With r²SCAN, we obtain for Be2PtMn(210) (space group Fm-3m) a work function of 4.34 eV.

Calculations on ScCa7F16 (space group Fm-3m) with PBE0 yield an energy of formation of -4.02 eV/atom.

With PBEsol, we obtain for GaNi8As2 (space group Immm) an energy of formation of -0.27 eV/atom.

Calculations on Pt2Cr (space group Cmmm) with r²SCAN yield a volume of 14.7 Å³/atom.

With r²SCAN, we obtain for Os2Ta2Tb (space group I4/mmm) (remark: 4f levels left out) a computed band gap of 0.00 eV.

With r²SCAN+rVV10, we obtain for CuIn2Ga2Sb2PTe2 (space group I-4m2) a volume of 28.3 Å³/atom.

With G0W0 from r²SCAN, we obtain for SnK2Te3 (space group P-1) a computed band gap by G0W0 of 1.40 eV.

With r²SCAN, we obtain for HfSc4N5 (space group Immm) a net moment of 0.00 μB/atom.

Calculations on NiIn2O4 (space group Imma) with HSE06 (on a learned potential's structures, which DFT didn't relax again where its forces were small, with any size correction from that potential's own relaxations, and in HSE06's lattice) yield a migration barrier for interstitial Cu along the easiest path, by HSE06 of 0.519 eV.

Calculations on Al3Pd4Si (space group R3) with r²SCAN yield a bulk modulus of 170 GPa.

With r²SCAN+rVV10, we obtain for Ta3S2 (space group I4/mmm) a bulk modulus of 82 GPa.

Calculations on the (102) surface of La2Au5Ge3 (space group P4mm) with r²SCAN yield a surface energy of 0.85 J/m2.

With r²SCAN, we obtain for InCuSeS (space group I212121) a volume of 22.8 Å³/atom.

Calculations on KZn2BO3Cl2 (space group R32) with HSE06 yield a computed band gap of 5.52 eV. In the lab, it shows an optical gap of 6.42 eV (UV absorption edge).

With r²SCAN+U+rVV10, we obtain for VCu3O6 (space group Cmc21) a density of 4.60 g/cm³ and an energy above competing phases of 103 meV/atom.

Calculations on Ca3Al2N4 (space group C2/c) with r²SCAN+rVV10 yield an energy of formation of -1.39 eV/atom.

With r²SCAN, we obtain for cerium oxytelluride(102) (space group I4/mmm) a surface energy of 0.72 J/m2.

Calculations on AuMgY(0001) (space group P-62m) with r²SCAN yield a surface energy of 1.14 J/m2.

With a search for hops corrected in HSE06 (with a learned potential, which alone relaxed some or all structures), we obtain for LiNbO3-type zinc metagermanate (space group R3c) a migration barrier for interstitial H in all three directions, by HSE06 of 0.827 eV.

With r²SCAN, we obtain for Ti8Sb(10-10) (space group R-3) a work function of 4.08 eV.

With r²SCAN, we obtain for thallium(I) metaborate(100) (space group P41) a surface energy of 0.20 J/m2.

With r²SCAN, we obtain for GaIn3Te4 (space group I-42m) a volume of 32.2 Å³/atom.

With a search for hops corrected in HSE06 (with a learned potential, which alone relaxed some or all structures), we obtain for monoclinic AlNbO4 (space group C2/m) a migration barrier for interstitial Cu along the easiest path, by HSE06 of 0.594 eV.

With r²SCAN, we obtain for Ni15ZnGe4 (space group P4/mmm) a volume of 11.0 Å³/atom.

Calculations on CrTiAs (space group P-62m) (non-spin-polarized) with r²SCAN yield a volume of 13.9 Å³/atom.

With r²SCAN+rVV10, we obtain for CaSbS2Br(201) (space group C2/m) a surface energy of 0.37 J/m2.

Calculations on the (210) surface of Al31BSb16P16 (space group C2) with r²SCAN yield a surface energy of 0.79 J/m2.

Calculations on AlSiTe (space group R-3m) with G0W0 with spin-orbit coupling yield a computed band gap of 1.79 eV.

Calculations on AlNi2 (space group P-3m1) with r²SCAN yield a volume of 11.2 Å³/atom.

Calculations on ZnNb8(301) (space group I4/mmm) with r²SCAN yield a surface energy of 2.23 J/m2.

Calculations on Cu6AuGe (space group P-6m2) with r²SCAN+rVV10 yield a bulk modulus of 160 GPa.

With r²SCAN with independent particles and HSE06's gap, at 589 nm, we obtain for Mn3Ge5Br16 (space group Cm) (gap: HSE06, wavelength: 589, thickness: 500) a refractive index at 589 nm, if that lies below the direct gap of 2.21 and a birefringence at 589 nm, if that lies below the direct gap of 0.058.